First-principles data

According to PBE+D3(BJ), rock-salt MgO has an average volume per atom of 9 Å3/atom. Experiment gives MgO (Fm-3m) a volume of 9.34 Å³/atom (diffraction).